DFT results

| Crystal | Space group | Case | Functional | Remark | Result | experiment |
|---|---|---|---|---|---|---|
| BaCaNb2O6 | Fm-3m, no. 225 | - | vdW-DF-cx | - | compression modulus 188 GPa | - |
| CoMnO2 | R-3m, no. 166 | - | GGA-PBE | - | V/N 10.2 Å³ per atom | - |
| Ce | P63/mmc | - | GGA-PBE | - | electronic density of states near the Fermi level (within about 0.2 eV) 2.603 states/eV per atom; Fermi-surface average of vF 2.698 10⁵ m/s | - |
| Cu6GaPb | Pmm2 | - | GGA-PBEsol | - | electronic density of states near the Fermi level (within about 0.2 eV) 0.292 states/eV per atom | - |
| Ga4AlAsPSb3 | P1 | P1 order with 80% unlike pairs | AM05 | doubtful: it includes the strain energy of another functional's geometry | formation enthalpy -0.19 eV atom⁻¹ | - |
| Co2Ni2Ag | R-3m, no. 166 | - | RPBE | - | magnetic moment 0.94 μ_B/atom | - |
| SnGe | R-3m, no. 166 | +2.25% [11-20] uniaxial strain | GGA-PBE | - | average lateral strain -0.539 % | - |
| Ti3W9Al4 | C2, no. 5 | (001) plane strained biaxially by +1.6% | GGA-PBEsol | - | electronic density of states near the Fermi level (within about 0.4 eV) 0.730 states/eV per atom | - |
| MnFePtNi | Pmmm, no. 47 | - | GGA-PBEsol | - | formation enthalpy -0.17 eV atom⁻¹ | - |
| SnGeO4 | Cmmm, no. 65 | (001) plane strained biaxially by +1% | GLLB-SC | - | calculated E_gap 2.76 eV | - |
| delta-molybdenum mononitride | P63mc, no. 186 | - | GGA-PBE | - | formation enthalpy -0.43 eV atom⁻¹ | MoN (phase not stated): formation enthalpy = -17 kcal/mol, or -0.369 eV/atom |
| LiCo6N4 | P-6m2 | - | WC | - | electronic density of states near the Fermi level (within about 0.4 eV) 0.870 states/eV per atom; DOS spin polarization near EF 0.98 %; maximum spin magnetic moment on a single atom 0.686 μ_B | - |
| vanadium disulfide | Pa-3, no. 205 | - | LDA | - | magnetic moment 0.96 μ_B/atom | - |
| Pb4SnS5 | R-3m, no. 166 | - | HSE06 | - | calculated E_gap 0.47 eV | Pb0.8Sn0.2S (alloy, Pnma): band gap = 1.22 eV (295 K, diffuse reflectance) |
| Hf3ZrS8 | C2/m, no. 12 | +3% [001] uniaxial strain | HSE06@PBE | - | calculated E_gap 1.71 eV | - |
| Mg14AlSb | P-6m2 | - | GGA-PBE | - | formation enthalpy -0.02 eV atom⁻¹ | - |
| LaYAl2O6 | R32, no. 155 | +1% [0001] uniaxial strain | r²SCAN | - | elastic strain energy 1.117 meV per atom; uniaxial tensile stress (negative in compression) 3.667 GPa | - |
| InAl2GaPAs3 | Pm, no. 6 | - | GGA-PBEsol | - | minimum distance from P to its nearest neighbors 2.363 angstrom; first-shell P bond distance (max.) 2.544 angstrom | - |
| InBi | P4/nmm | - | vdW-DF | - | electronic density of states near the Fermi level (within about 0.4 eV) 0.418 states/eV per atom | - |
| Hf2Ag | Cmmm | - | GGA-PBEsol | doubtful: it includes the strain energy of another functional's geometry | energy relative to the I4/mmm ordering 217.1 meV per atom | - |
| In3Na5O4 | Pmm2 | -1% uniaxial strain along [010] | r²SCAN | - | electronic density of states near the Fermi level (within about 0.4 eV) 0.113 states/eV per atom | - |
| WRe | Pm-3m, no. 221 | under 16 GPa pressure | PBE+SOC | - | electronic density of states near the Fermi level (within about 0.2 eV) 0.808 states/eV per atom | - |
| InGa2B2As5 | I-4m2, no. 119 | - | GGA-PBEsol | - | G_VRH 50.72 GPa; Hill-averaged Young's modulus 126.8 GPa; stiffness matrix element C11 158.1 GPa; stiffness matrix element C12 30.31 GPa; stiffness matrix element C13 57.96 GPa | - |
| PrBiSe2Cl2 | P4mm, no. 99 | - | HSE06 | - | magnetic moment 0.33 μ_B/atom | - |